Computed values

SnSi2 in Imma | SevenNet-l3i5 (machine-learned potential) | V/N 24.7 A^3/atom
hexagonal Ge4 La1 Y1 in P6/mmm, 1 + 1 superlattice | r²SCAN | V/N 22.7 A^3/atom
BaSrTi2O6 in P4mm, 2 + 2 superlattice | GGA-PBE | V/N 12.9 A^3/atom
rhombohedral Al1 O3 Y1 in R-3c | BLYP | V/N 10.8 A^3/atom; vs measured: Al1 O3 Y1 (P63/mmc): volume = 12.34 Å³/atom (diffraction)
ideal beta-cristobalite GeO2 in Fd-3m | PET-OMat-S (machine-learned potential) | V/N 21.2 A^3/atom; vs measured: GeO2 (P42/mnm): volume = 9.20 Å³/atom (diffraction)
monoclinic Li2 Rb2 S1 Se1 in P21/m, 4 + 4 superlattice | r²SCAN | V/N 25.0 A^3/atom
SrTl2 in P63/mmc | PET-OMat-S (machine-learned potential) | V/N 32.6 A^3/atom; vs measured: volume = 30.53 Å³/atom (diffraction)
monoclinic Hf1 Nb2 S8 Zr1 in P2/m | PBE+D3(BJ) | V/N 19.7 A^3/atom